How well do first-principles methods describe Na2Mg(H2P2O7)2·4H2O (P21/m)?

Volume: calculated: r2SCAN+rVV10 9.99 Å³/atom | measured: 10.46 Å³/atom (diffraction)